Computed values

## tellurium(VI) oxide (TeO$_3$) (Pnna, orthorhombic)
DFT (r2SCAN) results
cell parameter a: 5.141 Å
unit cell dimension b: 4.819 Å
unit cell dimension c: 8.363 Å
crystallographic density D$_x$: 5.630 g cm⁻³
mean nearest-neighbour distance: 1.921 Å
average distance from Te to its 6 nearest neighbors: 1.938 Å
measured: TeO3 (amorphous, α): density 5.075 g/cm³ (289 K)

## Cu$_5$Ge (R32, rhombohedral)
DFT (r2SCAN) results
cell parameter a: 4.455 Å
unit cell dimension c: 12.57 Å
crystallographic density D$_x$: 8.998 g cm⁻³
mean nearest-neighbour distance: 2.565 Å
smallest first-neighbour distance of germanium: 2.570 Å
longest Ge–X distance (X = first-shell neighbor): 2.572 Å

## AuRb$_4$I$_3$ (Cmmm, orthorhombic), P = 4 GPa
DFT (r2SCAN) results
cell parameter a: 9.581 Å
unit cell dimension b: 13.61 Å
unit cell dimension c: 4.831 Å
crystallographic density D$_x$: 4.850 g cm⁻³
mean nearest-neighbour distance: 3.357 Å
smallest first-neighbour distance of gold: 3.309 Å

## Ag2HgSnS4 (I-42m), +0.5% uniaxial strain along [001]
DFT (r2SCAN) results
cell parameter a: 5.743 Å
unit cell dimension c: 12.00 Å
crystallographic density D$_x$: 5.565 g cm⁻³
mean nearest-neighbour distance: 2.476 Å
smallest first-neighbour distance of silver: 2.547 Å
longest Ag–X distance (X = first-shell neighbor): 2.547 Å
measured: unstrained Ag2HgSnS4 (orthorhombic): density 5.774 g/cm³ (calculated from lattice parameters, X-ray)

## Hg2SeTe (R3m), +3% biaxial strain in the (11-20) plane
DFT (r2SCAN) results
cell parameter a: 4.586 Å
unit cell dimension c: 45.48 Å
crystallographic density D$_x$: 7.531 g cm⁻³
mean nearest-neighbour distance: 2.763 Å
smallest first-neighbour distance of selenium: 2.699 Å
longest Se–X distance (X = first-shell neighbor): 2.777 Å

## CdSnZn2Te4 (I-4), +0.75% uniaxial strain along [001]
hybrid DFT (HSE06) results
cell parameter a: 6.565 Å
unit cell dimension c: 12.79 Å
crystallographic density D$_x$: 5.253 g cm⁻³
mean nearest-neighbour distance: 2.751 Å
smallest first-neighbour distance of tin: 3.082 Å
longest Sn–X distance (X = first-shell neighbor): 3.082 Å

## wolframite-type zinc tungsten oxide, +2% axial strain in the [010] direction
hybrid DFT (HSE06) results
cell parameter a: 4.679 Å
unit cell dimension b: 5.865 Å
unit cell dimension c: 4.881 Å
crystallographic density D$_x$: 7.768 g cm⁻³
mean nearest-neighbour distance: 1.861 Å
smallest first-neighbour distance of oxygen: 1.779 Å
measured: ZnWO4 (monoclinic wolframite, P2/c): a = 4.684, b = 5.71, c = 4.922 Å (powder, diffraction, on the paper's own axes); unstrained ZnWO4 (wolframite, P2/c): density 7.872 g/cm³ (298 K, X-ray diffraction)

## AlBN2 (R3m), -0.75% uniaxial strain along [0001]
DFT (r2SCAN) results
cell parameter a: 2.851 Å
unit cell dimension c: 27.69 Å
crystallographic density D$_x$: 3.364 g cm⁻³
mean nearest-neighbour distance: 1.649 Å
smallest first-neighbour distance of aluminum: 1.796 Å
longest Al–X distance (X = first-shell neighbor): 1.863 Å